First-principles data

According to DFT (PBEsol), Ba2AsP7 [No. 1] has a minimum optical phonon frequency ω_min at the Γ point (imaginary modes negative) of 48.97 cm-1.

At the r2SCAN meta-GGA level, MoPt2 [Immm] (-1.6% biaxial strain in the (100) plane) shows a minimum optical phonon frequency ω_min at the Γ point (imaginary modes negative) of 113.9 cm-1.

At the AM05 level, wurtzite cadmium sulphide [No. 186] shows a minimum optical phonon frequency ω_min at the Γ point (imaginary modes negative) of 46.82 cm-1.

According to DFT (PBEsol), AuScS2 [R-3m] has a minimum optical phonon frequency ω_min at the Γ point (imaginary modes negative) of 73.23 cm-1, an average high-frequency dielectric constant of 8.498 and a mean long-wavelength refractive index of 2.915.

According to vdW-DF-cx, 1T-MnSe2 [P-3m1] (+2.25% biaxial strain in the (0001) plane) has a minimum optical phonon frequency ω_min at the Γ point (imaginary modes negative) of 141.4 cm-1.

At the HISS level, PtPd2Ta [No. 123] (constrained to the VPd2Pt lattice) shows a minimum optical phonon frequency ω_min at the Γ point (imaginary modes negative) of 108.4 cm-1.

At the vdW-DF2 level, Zn2Si [Fm-3m] shows a minimum optical phonon frequency ω_min at the Γ point (imaginary modes negative) of 100.4 cm-1.

At the DFT (PBEsol) level, BGa2As2Sb [No. 156] shows a minimum optical phonon frequency ω_min at the Γ point (imaginary modes negative) of 54.19 cm-1.

At the DFT (PBEsol) level, InPdHfMg [No. 216] shows a minimum optical phonon frequency ω_min at the Γ point (imaginary modes negative) of 72.82 cm-1.

According to r2SCAN meta-GGA, nickel monosilicide (NiSi) [No. 59] (+4.5% shear, axes [010] and [100]) has a minimum optical phonon frequency ω_min at the Γ point (imaginary modes negative) of 174.8 cm-1.

In experiments on Na0.5Bi0.5TiO3 (alloy, R3c), the refractive index is 2.346 (film, at 2066 nm, ellipsometry). According to r2SCAN meta-GGA, BiTi2NaO6 [No. 146] has a minimum optical phonon frequency ω_min at the Γ point (imaginary modes negative) of 93.10 cm-1, an average high-frequency dielectric constant of 5.918, a mean long-wavelength refractive index of 2.433 and a birefringence (ne − no) of -0.217.

At the DFT (PBEsol) level, La4PAsSb2 [No. 10] (under uniaxial strain of -1% in the [001] direction) shows a minimum optical phonon frequency ω_min at the Γ point (imaginary modes negative) of 67.60 cm-1.

According to CAM-B3LYP, VLi5O5 [No. 12] has a minimum optical phonon frequency ω_min at the Γ point (imaginary modes negative) of -489.1 cm-1.

At the r2SCAN meta-GGA level, Ga2BP3 [No. 36] (under uniaxial strain of +0.75% in the [010] direction) shows a minimum optical phonon frequency ω_min at the Γ point (imaginary modes negative) of 102.9 cm-1, an average high-frequency dielectric constant of 9.748 and a mean long-wavelength refractive index of 3.122.

According to PET-OMat-S (machine-learned potential), CuIrHf [No. 63] ((010)-plane biaxial strain: +0.8%) has a minimum optical phonon frequency ω_min at the Γ point (imaginary modes negative) of 81.24 cm-1.

At the DFT-LDA level, silicon disulfide (SiS2) [No. 154] (1.5 GPa) shows a minimum optical phonon frequency ω_min at the Γ point (imaginary modes negative) of 67.64 cm-1, an average high-frequency dielectric constant of 6.859, a mean long-wavelength refractive index of 2.619 and a birefringence (ne − no) of 0.188.